Calculated properties

r²SCAN+rVV10 predicts that Gd7FeI12 (space group R-3) has a volume of 36 Å3/atom.
r2SCAN gives trigonal Co₂IO₆ (space group P-31c, trigonal) a ΔHf of -0.8 eV per atom.
r2SCAN gives orthorhombic rubidium metavanadate (space group Pbcm, orthorhombic) a crystal density of 3.56 g/cm3, an energy relative to competing phases of -20 meV per atom and a cohesive energy of the solid of 5.33 eV per atom.
PBE gives Ta5Os2Cu (space group R-3m) a volume of 16 Å3/atom.
r²SCAN+U predicts that K2NiPdF6 (space group P4/m) has a crystal density of 4.20 g/cm3.
HSE06 gives Na2SbAsSe4 (space group Pc) a calculated lowest direct bandgap of 1.48 eV.
In the lab, InF3 (R-3c) shows a volume of 15.19 Å³/atom (diffraction). r²SCAN+rVV10 predicts that rhombohedral indium trifluoride (space group R-3c, rhombohedral) (no spin) has a volume of 14 Å3/atom.
r2SCAN gives rhombohedral HgNiF₆ (space group R-3, rhombohedral) a calculated E_gap of 1.8 eV.